Simulation summary

[DFT-LDA] monoclinic HfTaSe4 (C2/m, #12), -1% biaxial strain in the (001) plane: calculated energy gap = 0.00 eV
[PBE+D3(BJ)] As2P5Br3 (Cm): mean distance between the bromine site and the 2 closest atoms = 2.682 Å
[GGA-PBEsol] zincblende CdS (F-43m, #216): lattice parameter along the a axis = 5.824 Å, calculated density = 4.857 g/cm^3, mean nearest-neighbour distance = 2.522 Å, shortest Cd–X distance (X any atom) = 2.522 Å; vs experiment: a = 5.832 Å (X-ray diffraction), density = 4.82 g/cm³ (cubic)
[SevenNet-0 (machine-learned potential)] hexagonal HfWN2 (P-6m2, #187), +2.4% biaxial strain in the (0001) plane: V/N = 10.6 Å3/atom